Simulation summary

Crystal, Space group, Case, Method, Remark, Result, lab value
β-MnB, -, "biaxial ε∥ = +1.5%, (001) plane", GGA-PBEsol, doubtful, ΔE vs. the undeformed cell 6.307 meV per atom, -
Ti2NbCo4Al5, Pm, "biaxial ε∥ = -1.5%, (100) plane", rVV10, -, density of states within about 0.4 eV of the Fermi energy 0.777 states/eV per atom, -
Ba3Pb2O7, I4/mmm, -, HSE, -, computed Eg^dir 1.895 eV, -
SrPbNbTiO6, I-4, -, GGA-PBEsol, -, density of states within about 0.2 eV of the Fermi energy 0.221 states/eV per atom, -
GeZr3O8, Pmmm, -, GGA-PBE, doubtful: it includes the strain energy of another functional's geometry, formation energy from the elements -2.74 eV/atom, -
CuZn7C2, P4/mmm, -, PET-OMat-S (machine-learned potential), -, elastic constant C11 91.92 GPa; elastic constant C12 61.44 GPa; elastic constant C13 69.54 GPa; elastic constant C33 151.0 GPa; elastic constant C44 19.27 GPa, -
TaNb2C3, Immm, "biaxial ε∥ = -2%, (001) plane", PET-OMAD-S (machine-learned potential), -, volume per atom 10.7 Å^3/atom, -
PbTiO3, R3m, -, GGA-PBEsol, -, volume per atom 12.3 Å^3/atom, "PbTiO3 (P4mm): volume = 12.66 Å³/atom (90 K, diffraction)"
BC8 C, -, -, GGA-PBEsol, -, computed Eg^dir 2.283 eV, "C (diamond, Fd-3m): smallest direct gap = 7.12 eV (onset of direct absorption, natural diamond, optical absorption)"
IrRu2Co, P-6m2, -, GGA-PBEsol, -, ρ 14.64 g/cm^3; mean NN distance 2.554 Å; lattice parameter a 2.670 Å; cell parameter along the c axis 8.328 Å; mean bond length between the Ir site and its 12 nearest neighbours 2.668 Å, -
Cs2ZrF4Cl2, P4/mmm, -, GGA-PBE, -, formation energy from the elements -2.60 eV/atom, -
MnCd2S3, I-4m2, keeping the MnHg2S3 lattice, GGA-PBE, -, maximum spin magnetic moment on a single atom 4.493 μ_B, -
Ta3AlC2, P63/mmc, "+2% biaxial strain in the (0001) plane, other dimensions held", GGA-PBE, -, mean NN distance 2.334 Å; shortest Ta–neighbor distance in the first coordination shell 2.214 Å; distance from tantalum to the furthest atom in its first coordination sphere 2.250 Å, -
ScAlN2, P-3m1, -, r2SCAN0, -, computed bandgap 2.31 eV, -
Rb2Sn2O5, P4/mmm, -1.2% uniaxial strain along [100], LAK, -, computed bandgap 0.00 eV, -
RuPdPtNi, Pmmm, -, GGA-PBEsol, -, volume per atom 13.4 Å^3/atom, -